DFT results

Compound; Symmetry; Functional; Volume per atom [Å^3/atom]; measured
Hf2Mg2GeO8; C2; mBEEF; 11.8; -
Cd4ZnS4Te; Imm2; DFT-LDA; 24.8; -
YNbO4 (yttrium orthoniobate); C2/m; DFT-LDA; 14.8; YNbO4 (C2/c): volume 12.22 Å³/atom (diffraction)
Sn4Se7S; R3m; GGA-PBEsol; 26.0; -